DFT results

We ran DFT (r2SCAN) on tetragonal Al₂TeO₆ (space group P4₂/mnm, no. 136) and found that its mean linear thermal expansion coefficient at 300 K within the full quasi-harmonic approximation (r2SCAN) is 4.8 ppm/°C, its proportion of the positive part of the thermal expansion coefficient α at 300 K cancelled by phonons with Grüneisen parameter γ < 0, from the r2SCAN functional is 0.00 % and its lattice heat conductivity over linear thermal expansivity (λ_lat/α) at 300 K with the r2SCAN functional is 6.89 MW/m.

In experiments on GeO2 (P42/mnm), the thermal conductivity is 52.9 W/(m K) (film, 1100 nm, along c, 300 K, time-domain thermoreflectance). When monoclinic GeO₂ (space group C2/m, no. 12) (temperature: 300) is calculated with Boltzmann equation in PET-MAD, on a structure that the potential relaxed and DFT didn't, the coherence fraction κ_C/κ_L at 300 K (MLIP, BTE) is 2.31 %, the four-phonon scattering fraction for heat-carrying phonons at 300 K (BTE, MLIP) is 2.7 %, the κ-weighted median phonon MFP (MLIP, BTE, 300 K) is 63.8 nm, the phonon thermal conductivity along a at 300 K from the BTE with MLIP force constants is 17.46 W/m·K, the b-axis lattice thermal conductivity at 300 K (machine-learned interatomic potential, phonon BTE) is 41.18 W/m·K and the κ_L along c at 300 K (MLIP-BTE) is 24.31 W/m·K.

When monoclinic CaV₄O₁₁ (space group C2/m, no. 12) (temperature: 300) is calculated with Boltzmann equation in the hybrid HSE06, the mean phonon Γ/ω (HSE06, 300 K) is 8.3 %.

When NiCu3 (space group Pm-3m) is calculated with anisotropic Eliashberg theory in r2SCAN, the T_c (anisotropic Eliashberg, r2SCAN, any SOC correction included) is 0.0 K.

When cubic Fe₅Co₇Si₄ (space group P4̄3m, no. 215) is calculated with DFT (r2SCAN), the bulk modulus K is 238 GPa.

When double perovskite Ba₂ScNbO₆ is calculated with DFT (r2SCAN), the maximum phonon frequency ω_max at the Gamma point (no NAC) is 794 1/cm, the scattering efficiency S of the strongest band at Raman shifts from 120 to 400 cm⁻¹ is 0.0 10⁻⁹ per cm and steradian and the total Raman dS/dΩ (non-LO modes, 120–400 cm⁻¹) is 0.0 10⁻⁹ per cm and steradian.

When monoclinic Mo₃O₇F₂ (space group C2, no. 5) is calculated with DFT (r2SCAN), the bulk modulus K is 185 GPa.

When B8AsP (space group R3m) is calculated with MPB, on r2SCAN+rVV10 with the gap of HSE06 (remark: the shortest wavelength that was tried), the lower wavelength bound of a waveguide's anomalous-dispersion regime is 560 nm.

We ran DFT (r2SCAN) on the tetragonal MgNb₂O₆ (100) surface (space group P4₂/mnm, no. 136) and found that its surface formation energy is 1.04 J m-2.

We ran rev-vdW-DF2 on hexagonal Sn₂WSe₂ (space group P6₃/mmc, no. 194) and found that its calculated band-gap energy is 0.00 eV.

We ran r2SCAN+rVV10 on the monoclinic Sc₁₀O₆Se₉ (132) surface (space group C2/m, no. 12) and found that its surface formation energy is 0.63 J m-2.

We ran r2SCAN+U on triclinic FeRh₁₅O₂₄ (space group P1, no. 1) and found that its shear elastic modulus is 119 GPa and its Young's modulus is 309 GPa.

When trigonal La₆AgIn₃Se₁₄ (space group P3, no. 143) is calculated with DFT (r2SCAN), the magnetization M is 0.00 Bohr magnetons per atom.

We ran hybrid DFT (HSE06) on LaP3N6 (space group Pbca) and found that its calculated E_g^dir is 4.69 eV.

When cubic Li₃DyMg₄ (space group Im3̄m, no. 229) is calculated with DFT (r2SCAN), the volumetric mass density is 2.43 g/cm^3.

We ran r2SCAN+rVV10 on monoclinic Bi₂HfO₄S (space group P2₁/c, no. 14) and found that its shear elastic modulus is 39 GPa and its Young's modulus is 106 GPa.